Simulation summary

Calculations on KRbMg3GeP4 in P2 with DFT-HSE06 yield a unit cell dimension a of 5.971 Å, a lattice constant b of 5.982 Å, a c of 7.656 Å, a theoretical density of 2.572 g/cm³, an avg. NN distance r_NN of 2.679 Å and an interaxial angle β in the conventional cell of 111.5 deg. With DFT-r2SCAN, we obtain for ordered Ga0.2Al0.8N in Imm2, orthorhombic (remark: without LO-TO splitting) a highest-frequency Γ mode without LO–TO splitting of 803 cm-1. Calculations on VAu intermetallic in P4/nmm, tetragonal (using the TiAu cell parameters) with v2-sregTM yield a N(E) within ~0.2 eV of E_F of 0.766 states/eV per atom, an average electron speed at the Fermi level of 3.216 10⁵ m/s, a spin polarisation of the electronic states near the Fermi level of 17.63 % and a largest local magnetic moment (spin contribution) of 0.765 μB. Calculations on LaPdGeC in P4/nmm, tetragonal with AM05 yield a N(E) within ~0.2 eV of E_F of 0.397 states/eV per atom. Calculations on NaAgAl2S4 (sodium silver aluminum sulfide) in I-4, tetragonal (+2% (001) biaxial strain) with CHGNet 0.3.0 (machine-learned potential) yield an E_strained − E_unstrained of 1.590 meV/atom and a ⟨σ_∥⟩ (tension positive) of 0.596 GPa. With BEEF-vdW, we obtain for TaNi6Al intermetallic in P4/mmm, tetragonal a V/N of 12.0 Å3/atom. With PET-OMat-S (machine-learned potential), we obtain for La2GaSn2Ge in P-6m2 a V/N of 27.3 Å3/atom. Calculations on Ge2ScSbSe5 in R3m with rVV10 (remark: doubtful: differences from other cells or methods may come from unequal k-meshes, smearings or other settings) yield a softest optical mode frequency at q = 0 (negative if unstable) of 25.71 cm-1. Calculations on ordered In0.25Ga0.75P0.75As0.25 in R3m, rhombohedral (-0.5% (0001) biaxial strain) with MS0 yield a ⟨σ_∥⟩ (tension positive) of -0.894 GPa. Calculations on W5Al intermetallic in P4/mmm, tetragonal with DFT-PBEsol yield a heat of formation of 0.09 eV per atom. With PET-OMat-S (machine-learned potential), we obtain for NiLi3 intermetallic in P4/mmm, tetragonal a second-order elastic constant C44 of 12.09 GPa, a Poisson's ratio (Hill) of 0.364, a speed of sound (longitudinal, polycrystalline) of 4.257 km s⁻¹, a polycrystalline transverse sound velocity of 1.966 km s⁻¹ and a Debye temperature derived from elastic moduli of 270.8 K. Calculations on Ti2N (dititanium nitride) in R-3m, rhombohedral with BLYP (remark: without LO-TO splitting) yield a highest-frequency Γ mode without LO–TO splitting of 571 cm-1. With rev-vdW-DF2, we obtain for La2Au in Immm a N(E) within ~0.4 eV of E_F of 1.550 states/eV per atom. With PET-OMat-S (machine-learned potential), we obtain for ordered InP0.25As0.25Sb0.5 in Pmm2, orthorhombic a softest optical mode frequency at q = 0 (negative if unstable) of 33.99 cm-1. With BLYP, we obtain for KNaS2O5 in P21/m, monoclinic (remark: doubtful: it includes the strain energy of another functional's geometry) an E_mix (ref. K2S2O5 and Na2S2O5, both P21/m) of 7.097 meV/atom. Calculations on Si3GeSn2 in P3m1, trigonal (-0.75% (0001) biaxial strain) with PBEsol+SOC yield a N(E) within ~0.2 eV of E_F of 0.025 states/eV per atom. With SevenNet-l3i5 (machine-learned potential), we obtain for Ru2W2CN in I-4m2 a V/N of 12.4 Å3/atom. Calculations on Sr9Te2Se in C2/m with MACE-MPA-0 (machine-learned potential) (remark: without LO-TO splitting) yield a highest-frequency Γ mode without LO–TO splitting of 112 cm-1. Calculations on TaOsRh2 in P4/mmm with DFT-PBEsol (remark: doubtful: differences from other cells or methods may come from unequal k-meshes, smearings or other settings) yield a Voigt–Reuss–Hill shear modulus of 177.0 GPa, a Young's modulus (Voigt–Reuss–Hill average) of 447.4 GPa, a second-order elastic constant C11 of 467.1 GPa, a second-order elastic constant C12 of 268.2 GPa, a second-order elastic constant C13 of 217.4 GPa and a second-order elastic constant C33 of 504.5 GPa. With DFT-PBEsol, we obtain for Ti2PtAl5 intermetallic in Cmmm, orthorhombic a heat of formation of -0.65 eV per atom. Calculations on BeZnGe2N4 in I-4, tetragonal with DFT-r2SCAN yield a unit cell dimension a of 4.352 Å, a c of 8.648 Å, a theoretical density of 5.591 g/cm³, an avg. NN distance r_NN of 1.842 Å, a shortest Be–X distance (X in the first shell) of 1.801 Å and a maximum distance from Be to its first-shell neighbors of 1.801 Å. With DFT-PBEsol, we obtain for AgAlSe2 (silver aluminum selenide) in R-3m, rhombohedral a Voigt–Reuss–Hill shear modulus of 14.89 GPa, a Young's modulus (Voigt–Reuss–Hill average) of 41.35 GPa, a second-order elastic constant C11 of 88.50 GPa, a second-order elastic constant C12 of 28.95 GPa and a second-order elastic constant C13 of 34.43 GPa. With DFT-HSE06, we obtain for In2GaAsPSb in Cm, monoclinic (+3.38% shear, axes [100] and [010]) a calculated band gap of 0.44 eV. Calculations on L12 Ag3In (+2.25% shear, axes [001] and [110]) with DFT-r2SCAN (remark: doubtful) yield an E_strained − E_unstrained of 0.072 meV/atom. With MS1, we obtain for ScAl5N6 (scandium aluminum nitride) in P-4m2, tetragonal (-1.6% (110) biaxial strain) a V/N of 11.0 Å3/atom. With DFT-PBEsol, we obtain for HfV2C2 (hafnium vanadium carbide) in R-3m, rhombohedral a V/N of 11.4 Å3/atom. Calculations on LiTaIrIn intermetallic in F-43m, cubic with DFT-PBEsol yield a calculated band gap of 0.93 eV. With SCAN, we obtain for 1T-vanadium diselenide a net magnetization of 0.35 μB per atom. Calculations on thortveitite-type scandium pyrogermanate in C2/m, monoclinic with DFT-HSE06 yield a V/N of 12.5 Å3/atom. Calculations on ordered Cd0.8Mg0.2S in I-4m2, tetragonal with DFT-PBEsol yield a harmonic mean of the directional hole effective masses of 0.381 m_e, a Voigt–Reuss–Hill shear modulus of 17.67 GPa, a Young's modulus (Voigt–Reuss–Hill average) of 48.30 GPa, a second-order elastic constant C11 of 90.60 GPa and a second-order elastic constant C12 of 38.00 GPa. Experiment gives InNbO4 (P2/c) a volume of 11.96 Å³/atom (diffraction). With DFT-r2SCAN, we obtain for wolframite indium niobate a V/N of 12.1 Å3/atom. With DFT-HSE06, we obtain for MgHgBe2Te4 in P3m1 a calculated smallest valence-to-conduction band gap at the same k-point of 1.578 eV.